Computed values

compound  symmetry  case  method  remark  top zone-centre optical mode [cm^-1]  experimental value
K4HI3  P4/mmm  -  SevenNet-0 (machine-learned potential)  without LO-TO splitting  292  -
ordered Ga₀.₆Al₀.₄P  R3m, No. 160  constrained to the Ga₃Al₂As₅ lattice  PBE  without LO-TO splitting  397  -
vacancy-ordered double perovskite Rb₂SnCl₆  -  +1.5% [110] uniaxial strain  r²SCAN  without LO-TO splitting  307  unstrained Rb2SnCl6 (Fm-3m): highest zone-centre phonon 318.2 cm⁻¹ (single crystal, 295 K, Raman)
HfSiGe₂  P4̄m2, No. 115  -  PBE  without LO-TO splitting  318  -